First-principles data

Calculations on C6H5FN2 (space group P-1, no. 2) (at 1.5 GPa) with r²SCANh yield a theoretical minimum vertical band gap of 4.403 eV.
Measurements on Bi1 O4 Ta1 (P-1) find a band gap of 2.77 eV (powder, UV-visible diffuse reflectance). Calculations on Bi1 O4 Ta1 (space group I41/amd, no. 141) with HSE06 yield a theoretical minimum vertical band gap of 4.552 eV and a median of the optical transition energies of 8.697 eV.
Calculations on Ge2SeTe (space group Cm) (-1.5% biaxial strain in the (001) plane) with r²SCAN0 yield a theoretical minimum vertical band gap of 1.622 eV.
Calculations on Li1 Nb1 O6 Sc2 (space group R3, no. 146) with TASK yield a theoretical minimum vertical band gap of 5.016 eV.